Computed values

Task: estimate the LDA result for Ga4CuRu [Pmmm].
Answer: atomic volume 15 Å³ per atom

Measurements on ScN (rock salt, Fm-3m) find a band gap of 1.2 eV (ARPES).
Task: estimate the GW (G0W0 from PBE) result for layered hexagonal scandium mononitride.
Answer: theoretical E_gap 1.4 eV

Q: What does PET-OMat-S (machine-learned potential) give for CuRh3 [Pmmm]?
A: The lowest zone-center optical phonon frequency (negative if imaginary) is 124.0 cm-1.

Q: What does MACE-MPA-0 (machine-learned potential) give for zinc-blende ZnSe [F-43m] (ε_biax = -1.5% in the (001) plane)?
A: The lowest zone-center optical phonon frequency (negative if imaginary) is 194.1 cm-1.

Q: What does GGA-PBEsol give for VMgPCl [P4/mmm] ((001) biaxial strain, ε∥ = -2.25%, ε⊥ = 0)?
A: The largest local magnetic moment (spin contribution) is 2.453 μB.

Task: estimate the MACE-MPA-0+D3(BJ) (machine-learned potential) result for Ba2TiSnO6 [Fm-3m].
Answer: E_f -2.9 eV/atom

Measurements on Fe (Fm-3m) find a volume of 11.58 Å³/atom (diffraction).
Q: What does GGA-PBEsol give for γ-iron (remark: not the ground state; doubtful)?
A: The atomic volume is 10 Å³ per atom.

Q: What does MACE-MPA-0 (machine-learned potential) give for ZrOSe [F-43m]?
A: The atomic volume is 18 Å³ per atom.

Q: What does LAK give for PtCs3O2 [P42/mnm] (remark: doubtful: it includes the strain energy of another functional's geometry)?
A: The E_f is -1.2 eV/atom.

In the lab, unstrained HgCr2S4 (Fd-3m) shows a saturation moment per atom of 0.8571 μB (2 K, SQUID magnetometry).
Task: estimate the GGA-PBE result for HgCr2S4 [Fd-3m] (+1.5% uniaxial strain along [001], other dimensions held).
Answer: magnetization M 0.9 Bohr magnetons per atom

Task: estimate the GGA-PBEsol result for GaB12C2 [R-3m] (uniaxial strain ε = +1.2% along [0001]).
Answer: atomic volume 8 Å³ per atom

Q: What does GGA-PBE give for SnPbLa2O6 [R-3] (ε_biax = +1% in the (0001) plane)?
A: The theoretical minimum direct band gap is 2.844 eV.

Task: estimate the LAK result for PdPtGeSi [Pmc21] (using the PtNiGeSi cell parameters).
Answer: DOS near EF (about ±0.2 eV) 0.228 states/eV per atom

Task: estimate the r2SCAN+rVV10 result for Mn2CaPAs [P3m1].
Answer: largest local magnetic moment (spin contribution) 4.063 μB

In the lab, Ga0.75Al0.25As (alloy, F-43m) shows a band gap of 1.81 eV (film, 300 K, direct, reflectivity).
Task: estimate the PBE0+D4 result for AlGa3As4 [P-4m2] (ε_biax = +2% in the (001) plane).
Answer: theoretical minimum direct band gap 1.856 eV

Task: estimate the GGA-PBEsol result for TiGe2 (titanium digermanide) [I4/mmm] (remark: doubtful: it includes the strain energy of another functional's geometry).
Answer: E_f -0.3 eV/atom